First-principles data

When Pb$_2$SSe (R$\bar{3}$m) is calculated with GGA-PBEsol, the polycrystalline shear modulus in the Voigt-Reuss-Hill approximation is 31.45 GPa, the E$_{VRH}$ is 79.62 GPa, the C$_{11}$ is 96.70 GPa, the C$_{12}$ is 29.30 GPa and the C$_{13}$ is 44.19 GPa. When tantalum(V) oxide (Pmmn) (ε_[001] = -3%, uniaxial) is calculated with PET-OMAD-S (machine-learned potential), the V/N is 13.4 Å³/atom. In experiments on unstrained Ta2O5 (Pmmm), the volume is 12.73 Å³/atom (diffraction). When CoPd2Au2Cu (Pm) (+2% biaxial strain in the (001) plane, other dimensions held) is calculated with GGA-PBE, the calculated band gap is 0.00 eV. We ran GW (G0W0@LDA) on rhombohedral barium titanium oxide (R3m) and found that its calculated band gap is 4.34 eV. Experiment gives BaTiO3 (P4mm) a band gap of 3.3 eV (n-type). When germanium(II) selenide (F$\bar{4}$3m) is calculated with rev-vdW-DF2, the V/N is 31.3 Å³/atom. In experiments on GeSe (Pnma), the volume is 22.91 Å³/atom (diffraction). We ran WC on In$_2$GaAlO$_6$ (P$\bar{6}$m2) and found that its direction-averaged hole mass m$_h$ (harmonic mean) is 1.737 m_0. We ran GGA-PBE on AuCu3-type LaPd$_3$ and found that its Fermi-surface average of v$_F$ is 7.283 10⁵ m/s. We ran SCAN on Sr$_2$ZrPbO$_6$ (Pmm2) (under 6 GPa pressure) and found that its m$_e$* is 0.29 m_0.